Computed values

NiSrF6 in R-3m, rhombohedral, P = 4 GPa; r2SCAN meta-GGA (remark: without LO-TO splitting); top zone-centre optical mode 656 cm⁻¹
Sc2GeSb in R-3m, rhombohedral; HSE06 hybrid DFT (remark: without LO-TO splitting); top zone-centre optical mode 252 cm⁻¹
B3As2Sb in P-4m2, tetragonal; DFT (PBEsol) (remark: without LO-TO splitting); top zone-centre optical mode 692 cm⁻¹
ordered Mg0.2Cd0.2Zn0.6O in Imm2, orthorhombic; DFT (PBEsol) (remark: without LO-TO splitting); top zone-centre optical mode 581 cm⁻¹
15R-zinc(II) sulfide in R3m, rhombohedral, under uniaxial strain of +3.6% in the [11-20] direction, other dimensions fixed; DFT (PBEsol) (remark: without LO-TO splitting); top zone-centre optical mode 326 cm⁻¹ [experiment: unstrained ZnS (F-43m): highest zone-centre phonon 278 cm⁻¹ (at 16 K, by Raman scattering)]
CdPb2S3 in Immm, orthorhombic; DFT (PBEsol) (remark: without LO-TO splitting); top zone-centre optical mode 234 cm⁻¹
Sn2PtEuSi in I4mm, tetragonal; PET-OMat-S (machine-learned potential) (remark: without LO-TO splitting); top zone-centre optical mode 370 cm⁻¹
CdAuCsSe2 in Cmme, orthorhombic; r2SCAN meta-GGA (remark: without LO-TO splitting); top zone-centre optical mode 229 cm⁻¹
Cu2ZnSnS4 in I-42m, +1.5% uniaxial strain along [100]; r2SCAN meta-GGA (remark: without LO-TO splitting); top zone-centre optical mode 347 cm⁻¹ [experiment: unstrained Cu2ZnSnS4 (I-4): highest zone-centre phonon 352 cm⁻¹ (single crystal, polarised Raman scattering)]
CV2 in P-3m1, +1% uniaxial strain along [0001]; HSE06 hybrid DFT (remark: without LO-TO splitting); top zone-centre optical mode 701 cm⁻¹
NbAu in P4/mmm; HISS (remark: without LO-TO splitting); top zone-centre optical mode 179 cm⁻¹
Zn7S4TeSe2 in Cm; r2SCAN meta-GGA (remark: without LO-TO splitting); top zone-centre optical mode 326 cm⁻¹